DFT results

With rVV10, we obtain for tantalum disulphide [R-3m] (shear strain of +2.25% between the [11-20] and [1-100] directions) (remark: without LO-TO splitting) a highest zone-center phonon frequency of 361 cm-1. In the lab, unstrained TaS2 (2H, P63/mmc) shows a highest zone-centre phonon of 404 cm⁻¹ (single crystal, 300 K, Raman spectroscopy). With r2SCAN, we obtain for rhombohedral perovskite lanthanum gallium oxide (remark: without LO-TO splitting) a highest zone-center phonon frequency of 719 cm-1. Calculations on LiNaH4O2BrI [Pm] (P = 8 GPa) with PBEsol (remark: without LO-TO splitting) yield a highest zone-center phonon frequency of 3330 cm-1. Calculations on Cr2Mn [Cmcm] (-1.6% biaxial strain in the (010) plane) with r2SCAN (remark: without LO-TO splitting) yield a highest zone-center phonon frequency of 341 cm-1. Calculations on Ni2TaMg [P4/mmm] with SevenNet-l3i5 (machine-learned potential) (remark: without LO-TO splitting) yield a highest zone-center phonon frequency of 228 cm-1. With GFN1-xTB (tight binding), we obtain for Pb6SSe5 [C2/m] (ε_biax = +0.5% in the (100) plane) (remark: without LO-TO splitting) a highest zone-center phonon frequency of 234 cm-1. With PET-OMAD-S (machine-learned potential), we obtain for W3Nb [Immm] (remark: without LO-TO splitting) a highest zone-center phonon frequency of 249 cm-1. With SevenNet-0 (machine-learned potential), we obtain for ordered Sr0.25Ba0.75S [R-3m] (remark: without LO-TO splitting) a highest zone-center phonon frequency of 235 cm-1.